First-principles data

cubic La₂HfO₄ in Fd3̄m was studied in r2SCAN, where its magnetic moment per atom equals 0.00 μ_B/atom.

Within r2SCAN, Co4PdS5 in I-4 is found to have a magnetic moment per atom of 0.00 μ_B/atom.

Within r²SCAN+rVV10, orthorhombic CdTe in Pnma is found to have a magnetic moment per atom of 0.00 μ_B/atom.

Experiment gives Fe2MnAl (Fm-3m) a saturation moment per atom of 0.33 μB (spontaneous magnetisation). Within r2SCAN, orthorhombic Fe₂MnAl in Amm2 is found to have a magnetic moment per atom of 2.00 μ_B/atom.

Within r²SCAN+rVV10, monoclinic VNi₃P₃ in Cm (remark: the magnetic order is undecided) is found to have a magnetic moment per atom of 0.00 μ_B/atom.

triclinic LaTiVO₆ in P1̄ was studied in r2SCAN, where its magnetic moment per atom equals 0.00 μ_B/atom.

Within r2SCAN, hexagonal Mn₃Pd in P6₃/mmc is found to have a magnetic moment per atom of 0.87 μ_B/atom.

Within r2SCAN, monoclinic Y₂AgIn₂ in Cm is found to have a magnetic moment per atom of 0.06 μ_B/atom.

Within r2SCAN, In2C in P2 is found to have a magnetic moment per atom of 0.00 μ_B/atom.

orthorhombic VPtSi in Pnma was studied in LDA, where its magnetic moment per atom equals 0.00 μ_B/atom.

WMoS4 in Pmm2 was studied in r²SCAN+rVV10, where its magnetic moment per atom equals 0.00 μ_B/atom.

tetragonal Fe₃Ni₂CuSi₁₂ in P4/mmm was studied in r2SCAN, where its magnetic moment per atom equals 0.00 μ_B/atom.

Within r2SCAN, monoclinic BaVSe₄ in P2₁/c is found to have a magnetic moment per atom of 0.00 μ_B/atom.

hexagonal NiSnTe₃ in P6₃/mmc was studied in r²SCAN+rVV10, where its magnetic moment per atom equals 0.00 μ_B/atom.

trigonal Mg₂In₂S₅ in P3̄m1 was studied in r²SCAN+rVV10, where its magnetic moment per atom equals 0.00 μ_B/atom.

YSiBO5 in P-1 was studied in r2SCAN, where its magnetic moment per atom equals 0.00 μ_B/atom.